Simulation summary

| Crystal | Space group | Case | experimental value | Theory | Remark | Result |
|---|---|---|---|---|---|---|
| Mg2TiSiO6 | R-3 | ordered, space group R-3, 100% unlike pairs | - | HSE06 | doubtful: it includes the strain energy of another functional's geometry | relative energy vs. R3 ordering 9.057 meV atom⁻¹ |
| Pb3Si3N8 | Pm | - | - | PBE | - | volume per atom 14 Å³ per atom |
| GaAlO3 | R-3 | - | - | MACE-MPA-0+D3(BJ) (machine-learned potential) | - | volume per atom 9 Å³ per atom |
| rutile germanium oxide | P42/mnm | +1% isotropic strain within the (100) plane | - | MACE-MPA-0 (machine-learned potential) | - | ΔE vs. the undeformed cell 2.273 meV atom⁻¹; mean in-plane normal stress in the tension-positive convention 3.741 GPa |
| Mo4STe7 | Cm | +1% biaxial strain in the (001) plane | - | rev-vdW-DF2 | - | maximum distance from Te to its first-shell neighbors 2.755 angstrom; out-of-plane strain ε⊥ for the (001) orientation -0.389 % |
| silver aluminum ditelluride (AgAlTe2) | I-42d | +2.25% isotropic strain within the (001) plane | unstrained AgAlTe2 (chalcopyrite, I-42d): band gap 2.27 eV (direct) | LDA | - | calculated minimum vertical band gap 0.764 eV |
| ScAl3O6 | R3 | - | - | PBEsol0 | - | calculated band gap 7.9 eV |
| zirconium(III) nitride (ZrN) | P63/mmc | - | ZrN (phase not stated): density 7.09 g/cm³ (cubic) | r2SCAN | - | a 3.187 angstrom; c-axis length 5.488 angstrom; density 7.240 g cm⁻³; mean nearest-neighbor separation 2.295 angstrom; shortest center-to-vertex distance in the N coordination polyhedron 2.295 angstrom; maximum distance from N to its first-shell neighbors 2.295 angstrom |
| CdZnSe2 | R3m | (0001) plane strained biaxially by +2%, remaining dimensions unchanged | unstrained CdZnSe2 (alloy, F-43m): band gap 2.1 eV (experimental value quoted from Adachi's 2009 compilation) | HSE06@PBE | - | calculated band gap 1.6 eV |
| SnGe2N4 | Imma | -1% isotropic strain within the (001) plane | - | PBEsol | - | volume per atom 11 Å³ per atom |
| Tl5CrF9 | Pmc21 | - | - | r2SCAN | - | maximum local spin moment 2.040 μB |
| AlB3As4 | Pmm2 | - | - | GFN1-xTB (tight binding) | - | volume per atom 18 Å³ per atom |
| ZrMo2O8 | P-3m1 | +1.5% biaxial strain in the (0001) plane, other dimensions held | - | PBEsol | - | calculated band gap 2.8 eV |
| In2PAs | P3m1 | - | - | HSE06 | - | calculated band gap 0.7 eV |
| hafnium zirconate (HfZrO4) | P-4m2 | +2% isotropic strain within the (001) plane | - | PBEsol | doubtful | lowest ω_opt(Γ) (< 0 if imaginary) 22.58 cm^-1 |
| Co2InFeO5 | P63/mmc | - | - | r2SCAN | - | maximum local spin moment 4.040 μB |